crystal & space group & system & experiment & theory & remark & result \\
\hline
ordered Al0.5Ga1.5O3 & R3 & - & - & r2SCAN meta-GGA & - & atomic volume 9.4 Å³ per atom \\
Nb2WMo4 & Fmm2 & - & - & DFT (PBEsol) & - & atomic volume 15.9 Å³ per atom \\
Pb3Si3N8 & P-6 & (0001) biaxial strain, ε = +0.8% & - & MS1 & - & calculated electronic band gap 0.29 eV \\
mercury beryllium telluride Hg2BeTe3 & I4/mmm & - & - & HSE06 hybrid DFT & - & calculated electronic band gap 0.00 eV \\
ZnLaSbS & R-3m & - & - & MACE-MPA-0 (machine-learned potential) & - & lowest zone-center optical phonon frequency (negative if imaginary) 32.98 1/cm \\
ZnMg3CsPAs2 & Pmm2 & - & - & DFT (PBEsol) & doubtful & orientationally averaged electronic relative permittivity ε_r,∞ 8.414; mean long-wavelength refractive index 2.901 \\
Nb3Mo2Ru & Cmmm & -0.75% biaxial strain in the (001) plane & - & DFT (PBEsol) & - & DOS near E_F (about ±0.4 eV) 0.576 states/eV per atom; total energy per atom referenced to zero strain 3.068 meV/atom; mean biaxial stress (tension positive) -3.635 GPa \\
CuCs5O2Te & P4/mmm & - & - & SevenNet-0 (machine-learned potential) & - & lowest zone-center optical phonon frequency (negative if imaginary) 28.58 1/cm \\
antiperovskite SnCa3O & Pm-3m & +0.75% strain applied along the [111] axis & unstrained SnCa3O (Pm-3m): volume = 22.59 Å³/atom (diffraction) & DFT-LDA & - & atomic volume 21.0 Å³ per atom \\
N & P-1 & -0.75% strain applied along the [010] axis & - & rev-vdW-DF2 & - & atomic volume 20.4 Å³ per atom \\
scandium oxide Sc3O & P63/mcm & - & - & DFT (PBEsol) & - & atomic volume 17.7 Å³ per atom \\
coesite (SiO2) & - & (010) biaxial strain, ε = -1.6% & unstrained SiO2 (amorphous, fused silica): band gap = 9.0 eV (298 K) & HSE06 hybrid DFT & - & calculated electronic band gap 7.82 eV \\
Mo3TiSe5Te3 & Cm & - & - & DFT-LDA & - & DOS near E_F (about ±0.4 eV) 0.399 states/eV per atom \\
Ba-Cd-Zn compound BaCdZn2 & R3m & - & - & r2SCAN+SOC & - & DOS near E_F (about ±0.2 eV) 0.700 states/eV per atom; Fermi-surface average of v_F 4.367 10⁵ m/s \\
cubic NbKO3 & - & +1% strain applied along the [001] axis & unstrained NbKO3 (Amm2): refractive index = 2.2 (single crystal, at 633 nm) & DFT (PBEsol) & - & strong-absorption onset (α = 10 μm⁻¹) 2.388 eV; reflectivity R(λ = 589 nm) 24.51 %; real part of the complex refractive index at 589 nm 2.961; extinction coefficient at 589 nm 0.035; real part of the complex refractive index at 193 nm 1.731 \\
potassium sodium manganese hydride KNaMnH6 & P42/mmc & - & - & HSE06 hybrid DFT & - & calculated electronic band gap 3.86 eV \\
TiIr4Al3 & P4/mmm & - & - & mBEEF & - & DOS near E_F (about ±0.2 eV) 0.200 states/eV per atom \\
Cu-Au-Sn compound Cu2AuSn & P4/mmm & - & - & LAK & doubtful & Fermi-surface average of v_F 11.37 10⁵ m/s \\
lead tin oxide Pb2SnO4 & I4/mmm & - & - & HSE06 hybrid DFT & - & atomic volume 15.1 Å³ per atom \\
SiBi4Se7 & P-3m1 & (0001) biaxial strain, ε = -4.5% & - & r2SCAN+rVV10 & - & calculated direct band gap 0.733 eV \\
CdBH5 & C2/c & - & - & SOGGA & - & conduction-band effective mass 0.57 m_e \\
rock-salt HgSe & Fm-3m & started as I4/mmm & - & OFR2 & - & DOS near E_F (about ±0.2 eV) 0.527 states/eV per atom; Fermi-surface average of v_F 6.191 10⁵ m/s; energy difference ΔE vs. the rock salt (B1) structure 0.00 meV/atom \\
barium bismuth oxide Ba4Bi2O & I4mm & - & - & r2SCAN meta-GGA & - & formation energy from the elements -1.72 eV atom⁻¹ \\
rubidium silver holmium fluoride Rb2AgHoF6 & I4/m & in the unit cell of Rb2NaHoF6 & - & DFT (PBEsol) & - & avg. NN distance r_NN 2.289 angstrom; average Ag-site bond length (6 nearest neighbors) 2.355 angstrom \\
Cr-Co compound CrCo3 & Pm-3m & - & - & r2SCAN+SOC & - & DOS near E_F (about ±0.2 eV) 1.361 states/eV per atom \\
Ni2SnSb & P-6m2 & - & - & PET-OMat-S (machine-learned potential) & - & lowest zone-center optical phonon frequency (negative if imaginary) 129.9 1/cm \\
silver zinc telluride AgZnTe2 & I-42d & -1.5% strain applied along the [110] axis & - & r2SCAN meta-GGA & - & DOS near E_F (about ±0.2 eV) 0.652 states/eV per atom; total energy per atom referenced to zero strain 0.547 meV/atom; uniaxial normal stress (compression negative) -0.345 GPa \\
lead tin selenide Pb5SnSe6 & P-3m1 & +2% strain applied along the [0001] axis & - & HSE06 hybrid DFT & - & calculated electronic band gap 0.45 eV \\
cesium silver copper bromide Cs2AgCuBr6 & I4/mmm & (001) biaxial strain, ε = +2% & - & MN12-SX & - & calculated electronic band gap 0.55 eV \\
ordered In0.2Al0.8As0.8Sb0.2 & R3m & (0001) biaxial strain, ε = +1% & - & MACE-MPA-0 (machine-learned potential) & - & total energy per atom referenced to zero strain 1.968 meV/atom; mean biaxial stress (tension positive) 1.209 GPa \\
V-W-Sn compound V4W4Sn & Imm2 & under an applied pressure of 2 GPa & - & MACE-MPA-0 (machine-learned potential) & - & atomic volume 15.4 Å³ per atom \\
AgF & - & sheet, +2% biaxial strain in its plane & - & DFT (PBEsol) & - & electron work function 7.07 eV \\